HSE06@PBE predicts that the rhombohedral GaAlO3(0001) surface (R-3) (8.9 Å film) has a theoretical bandgap of 5.23 eV. When GaAlO3 (alloy, R-3c) is measured, the band gap is 6.45 eV (film, XPS energy-loss onset).
HSEsol gives the rhombohedral ordered ZnS0.5Se0.5(11-20) surface (R3m) (5.8 Å film) a theoretical bandgap of 3.04 eV.
DFT (PBEsol) gives the (100) surface of HfZrO4 (Pmmn) (3.6 Å film) a theoretical bandgap of 3.63 eV.
DFT (PBE) predicts that the (100) surface of MgCd2Zn3O6 (C2) (10.1 Å film) has a theoretical bandgap of 1.03 eV.
PBE+D3(BJ) gives the (110) face of stishovite (SiO2) (P4_2/mnm) (5.9 Å film) a theoretical bandgap of 4.23 eV. Measurements on bulk SiO2 (P42/mnm) find an optical gap of 8.75 eV (single crystal, 290 K, optical absorption threshold).
HSE06@PBE predicts that rhombohedral MgSiN2 (R3m) has a theoretical bandgap of 3.01 eV. Measurements on MgSiN2 (Pna21) find a band gap of 5.6 eV (X-ray emission and absorption).
PBE+D3(BJ) gives a two-dimensional structure of hexagonal ordered GaTe0.5Se0.5 (P6_3mc) (2 layers) a theoretical bandgap of 0.96 eV. In experiments on GaTe0.5Se0.5 (alloy, monoclinic, C2/m), the band gap is 1.8 eV (nanostructure, photoluminescence).
DFT (PBEsol) gives the tetragonal K2MgCl4(100) surface (I4/mmm) (4.9 Å film) a theoretical bandgap of 4.75 eV.
WC predicts that monoclinic CaPbZrTiO6 (Pm) has a theoretical bandgap of 2.87 eV.
HSE06@PBE predicts that a two-dimensional structure of monoclinic Ge4NF4Cl (Cm) (2 layers) has a theoretical bandgap of 2.66 eV.
PW91 predicts that spinel Fe2MnO4 (Fd-3m) (remark: not the ground state) has a theoretical bandgap of 0.00 eV. As measured, Fe2MnO4 (Fd-3m) has an optical gap of 1.5 eV (nanostructure, 6 nm, diffuse reflectance).
PBE0@PBE predicts that the orthorhombic ZrO2(100) surface (Pca2_1) (8.0 Å film) has a theoretical bandgap of 6.35 eV. When bulk ZrO2 (P21/c) is measured, the band gap is 5.5 eV.
DFT (PBE) predicts that the 2H-AuAlO2(10-10) surface (7.6 Å film) has a theoretical bandgap of 0.24 eV.
HSE06@PBE predicts that the trigonal Cs5RbCl6(10-10) surface (P-3m1) (4.2 Å film) has a theoretical bandgap of 4.79 eV.
DFT (PBEsol) gives CaZnCu4 (Cmmm) a theoretical bandgap of 0.00 eV.
DFT (PBE) gives a film with its surfaces parallel to the (11-20) planes of ordered Hf0.5Zr0.5 (about 10 Å thick, with Li for the outermost Hf) a theoretical bandgap of 0.00 eV.